Calculated properties

HSE06+D3 predicts that trigonal Se (uniaxially strained by -0.75% along [11̄00]) has a theoretical minimum direct band gap of 2.378 eV. In experiments on unstrained Se (P3221), the smallest direct gap is 1.95 eV (at an unstated temperature).

PBE0 predicts that the mercury telluride HgTe (P4₂/mnm, tetragonal) (under biaxial strain of +0.5% in the (001) plane) has an average volume per atom of 37.3 Å^3/atom. In experiments on unstrained HgTe (F-43m), the volume is 33.85 Å³/atom (diffraction).

PET-MAD-S 1.6 (machine-learned potential) gives Mg2TaN3 (Cmc21) a formation energy per atom of -1.29 eV/atom.

PBEsol gives the calcium palladium selenide Ca₂PdSe (R3̄m, rhombohedral) (remark: without LO-TO splitting) a highest optical phonon frequency at Γ of 244 cm^-1.

PBEsol gives the barium cobalt nickel phosphide BaCoNiP₂ (I4̄m2, tetragonal) a polycrystalline transverse sound velocity of 2.614 km s⁻¹ and a ΘD (elastic) of 335.2 K.

PBEsol gives As4 Ga1 In4 Sb1 (I4̄m2, tetragonal) a C44 of 33.89 GPa, a Hill-averaged Poisson ratio of 0.293, an empirically estimated Vickers hardness of 3.945 GPa, a longitudinal wave velocity of the polycrystalline aggregate of 3.993 km s⁻¹, a polycrystalline transverse sound velocity of 2.162 km s⁻¹ and a ΘD (elastic) of 235.9 K.

PBEsol gives the manganese aluminum silicide Mn₂AlSi₂ (P3̄m1, trigonal) (remark: not the ground state) an electronic DOS in a window of about ±0.2 eV centered on the Fermi energy of 0.759 states/eV per atom, a spin polarization near the Fermi level of -29.09 %, an arithmetic mean of the Voigt and Reuss shear moduli of 47.36 GPa, a Young's modulus (Voigt–Reuss–Hill average) of 125.5 GPa, a C11 of 187.7 GPa and a C12 of 81.53 GPa.

rVV10 gives the titanium tin platinum selenide TiSnPtSe₆ (P312, trigonal) (pressurized to 1.5 GPa) an average volume per atom of 23.6 Å^3/atom.

HISS predicts that TaW₃Mo₄ intermetallic (Pmmm, orthorhombic) has a theoretical E_gap of 0.00 eV.

PET-OMAD-S (machine-learned potential) predicts that the rubidium potassium magnesium hydride RbKMgH₄ (I4mm, tetragonal) has a bulk modulus K of 20 GPa.

PET-OMAD-S (machine-learned potential) gives Be4CdSSe4 (Imm2) (remark: without LO-TO splitting) a highest optical phonon frequency at Γ of 554 cm^-1.

HSE06 predicts that the lanthanum aluminum selenide LaAlSe₂ (P2₁, monoclinic) has a formation energy per atom of -1.50 eV/atom.

HSE06 gives mohite (Cu₂SnS₃) (pressurized to 6 GPa) a theoretical minimum direct band gap of 0.921 eV.

r2SCAN-L predicts that Ti3AlC (Pm-3m) (+2.25% uniaxial strain along [110], other dimensions held) has an electronic DOS in a window of about ±0.2 eV centered on the Fermi energy of 0.639 states/eV per atom, a strain energy Es of 5.984 meV atom⁻¹ and a uniaxial stress (tension positive) of 6.101 GPa.

rev-vdW-DF2 predicts that the tin platinum selenide Sn₂PtSe₆ (P3̄1m, trigonal) (under biaxial strain of +1.5% in the (0001) plane) has a lowest optical phonon frequency at Γ (imaginary shown as negative) of 51.52 cm^-1.

PBEsol predicts that Ca₂Mg₃InZn₆ intermetallic (I4mm, tetragonal) has a theoretical E_gap of 0.00 eV.

HSE06 gives ZrHfS3Te (P3m1) (+0.5% biaxial strain in the (0001) plane) a theoretical E_gap of 0.00 eV.

HSE06 predicts that Cu2O (Pn-3m) (-3% uniaxial strain along [110]) has a theoretical E_gap of 2.01 eV. In the lab, unstrained Cu2O (Pn-3m) shows a band gap of 2.1 eV (direct).

MACE-MPA-0 (machine-learned potential) gives stishovite (SiO₂) (P4₂/mnm, tetragonal) an average volume per atom of 8.1 Å^3/atom. As measured, SiO2 (P42/mnm) has a volume of 7.75 Å³/atom (diffraction).

MS-B86bl gives 4Hb-TaS2 (P63/mmc) (-0.75% biaxial strain in the (11-20) plane) an electronic DOS in a window of about ±0.4 eV centered on the Fermi energy of 0.506 states/eV per atom.

r²SCAN predicts that Al1 As1 P1 Sc1 (R3m, rhombohedral) (under biaxial strain of +1% in the (112̄0) plane) has a static dielectric constant κ of 11.5.

r²SCAN predicts that Ag2ZnSnS4 (I-42m) has an average volume per atom of 22.9 Å^3/atom.

r²SCAN gives Ta₃W₆NbCo₂ intermetallic (Immm, orthorhombic) a net magnetic moment μ of 0.29 μB per atom.

r²SCAN gives Sc2Ru3Ni (R-3m) an electronic DOS in a window of about ±0.2 eV centered on the Fermi energy of 0.613 states/eV per atom, an isotropically averaged Drude plasma energy of 3.500 eV, an in-plane Drude plasma frequency of 4.124 eV, an intraband plasma energy for polarisation parallel to the c axis of 1.655 eV, a product of resistivity and electron mean free path, averaged over directions of 17.53 10⁻¹⁶ Ω m² and an in-plane ρ0 × λ (⊥ c) of 12.73 10⁻¹⁶ Ω m².

r²SCAN gives ZrScInAl intermetallic (I4/mmm, tetragonal) a mass per unit volume of 5.600 g/cm3, a nearest-neighbor distance averaged over all atoms of 2.996 Å, a cell length a of 4.375 Å, a c-axis lattice parameter of 17.23 Å, an avg. distance from Zr to its 12 NNs of 3.079 Å and an avg. distance from Sc to its 12 NNs of 3.080 Å.

WC gives PdSn2 (Fm-3m) an electronic DOS in a window of about ±0.2 eV centered on the Fermi energy of 0.400 states/eV per atom and a Fermi-surface average of vF of 9.506 10⁵ m/s.

AM05 gives Cr3Si-type Ta₃Si an average volume per atom of 16.2 Å^3/atom.

HISS gives Hf1 S2 Te2 Zr1 (Cm, monoclinic) (under biaxial strain of +1% in the (100) plane) a theoretical minimum direct band gap of 1.097 eV.

LDA predicts that NiTa (P4/nmm) has a lowest optical phonon frequency at Γ (imaginary shown as negative) of 140.3 cm^-1.

BLYP+D3(BJ) gives KN3 (R-3m) an average volume per atom of 19.9 Å^3/atom. Experimentally, KN3 (I4/mcm) has a volume of 16.62 Å³/atom (diffraction).

HSE06 gives LaPd₄Zn intermetallic (Cmmm, orthorhombic) a theoretical E_gap of 0.00 eV.

LDA gives MgZnSSe (R3m) (+1.5% biaxial strain in the (10-10) plane) a strain energy Es of 3.137 meV atom⁻¹ and a ⟨σ∥⟩ (tension positive) of 1.517 GPa.